Computed values

Task: estimate the PBEsol result for AlBN2 (P3m1) ((0001)-plane biaxial strain: -4.5%).
Answer: volume 7.6 Å³/atom

Task: estimate the r2SCAN result for rock-salt tin antimonide (Fm-3m) (+0.5% axial strain in the [001] direction) (remark: without LO-TO splitting).
Answer: highest zone-center phonon frequency 73 cm-1

Task: estimate the SCAN result for BaSrHfZrO6 (P2/m) (at 8 GPa).
Answer: mean electron effective mass 0.51 m_e

In experiments on BaBiO3 (monoclinic distorted perovskite, C2/m), a = 6.182, b = 6.136, c = 8.663 Å (ceramic, 300 K, X-ray powder diffraction, on the paper's own axes). In experiments on unstrained BaBiO3 (orthorhombic), the density is 7.88 g/cm³.
Q: What does r2SCAN give for monoclinic barium bismuthate (C2/m) ((001)-plane biaxial strain: +1.5%)?
A: The lattice constant a is 10.81 Å, the lattice constant b is 6.249 Å, the lattice constant c is 6.192 Å, the density is 7.752 g/cm³, the mean distance to the nearest neighbour is 2.268 Å and the shortest distance from Bi to its first shell of neighbours is 2.139 Å.

Q: What does LDA give for Mn2Fe3PtNi4 (P4mm)?
A: The net magnetic moment is 1.78 μB/atom.

Q: What does PBE give for TaMo (Cmmm) (strained +1.2% in shear between [100] and [010])?
A: The density of states within about 0.2 eV of the Fermi level is 0.725 states/eV per atom, the mean Fermi velocity is 6.457 10⁵ m/s, the energy relative to the unstrained cell is 0.371 meV/atom and the shear stress is 0.586 GPa.

Task: estimate the LDA result for ScVZn2 (P4/mmm) (no spin).
Answer: density of states within about 0.4 eV of the Fermi level 0.925 states/eV per atom and energy relative to the ferromagnetic start -0.05 meV per V atom

Task: estimate the PBE result for InSc3Al2N6 (P3m1) (using the InGa3Al2N6 cell parameters).
Answer: mean distance to the nearest neighbour 1.941 Å and mean distance from the Sc site to its 4 nearest neighbours 2.012 Å

Q: What does PBE give for ScBN2 (P3m1) (remark: doubtful)?
A: The mean electron effective mass is 0.93 m_e.

Task: estimate the rVV10 result for a sheet of GeSb2Se2Te2 (+1.5% uniaxial strain along a shortest lattice vector).
Answer: lowest optical phonon at the zone centre (negative if imaginary) 27.40 cm⁻¹

Task: estimate the PET-MAD-S 1.6 (machine-learned potential) result for an atomically thin sheet of boron nitride (biaxially strained in plane by +3%) (remark: without LO-TO splitting).
Answer: highest zone-center phonon frequency 1109 cm-1

Q: What does PBEsol give for TaNbO5 (Pm) ((001)-plane biaxial strain: +2%) (remark: doubtful)?
A: The mean electron effective mass is 0.43 m_e.